DFT results

Task: estimate the B1WC result for SnGa2Te in I-42d, no. 122.
Answer: calculated energy gap 0.77 eV

Task: estimate the DD-RSH-CAM result for SnTiHf2C4 in P3m1, no. 156.
Answer: calculated energy gap 1.61 eV

Task: estimate the HSE06 result for Na3CrH6 in R-3.
Answer: calculated energy gap 4.70 eV

Q: What does HSE12 give for Zr3HfC2N2 in Pmmm, no. 47?
A: The calculated energy gap is 0.00 eV.

Task: estimate the HSE06 result for ZnSbAs2 in Cm, no. 8.
Answer: calculated energy gap 0.00 eV

Task: estimate the HSE06 result for Zr2CoGe in P21/m.
Answer: calculated energy gap 0.00 eV

Task: estimate the LDA (VWN) result for SnGe7 in P-4m2, no. 115.
Answer: calculated energy gap 0.00 eV
Measurements on SnGe7 (alloy, Fd-3m) find a band gap of 0.49 eV (film, 4 K, photoluminescence peak).

Task: estimate the SG4 result for InCuTiMg in P4mm, no. 99.
Answer: calculated energy gap 0.00 eV

Q: What does revPBE0 give for SiSe2 in Ibam?
A: The calculated energy gap is 3.69 eV.
In the lab, SiSe2 (phase not stated) shows a band gap of 2.4 eV.

Task: estimate the r2SCAN result for PdNi3Nb4Ta4 in I4mm, no. 107.
Answer: calculated energy gap 0.00 eV

Q: What does HSE06 give for CdInPS in R3m (+2.4% uniaxial strain along [0001], other dimensions held)?
A: The calculated energy gap is 1.39 eV.

Task: estimate the TPSSh result for InBN2 in P-4m2, no. 115 (+1.5% (110) biaxial strain, out-of-plane dimension fixed).
Answer: calculated energy gap 1.28 eV

Task: estimate the HSE06 result for AlB2N3 in P-4m2, no. 115.
Answer: calculated energy gap 3.55 eV

Task: estimate the HISS result for In2YRbBr6 in R3, no. 146 (in the RbYIn2Cl6 lattice).
Answer: calculated energy gap 3.44 eV

Task: estimate the PBEsol result for Al3W3Nb2TaTi3 in Imm2, no. 44 (+2% (001) biaxial strain, out-of-plane dimension fixed).
Answer: calculated energy gap 0.00 eV

Q: What does HSE06 give for ScLaNa2SeS3 in Pm, no. 6?
A: The calculated energy gap is 2.85 eV.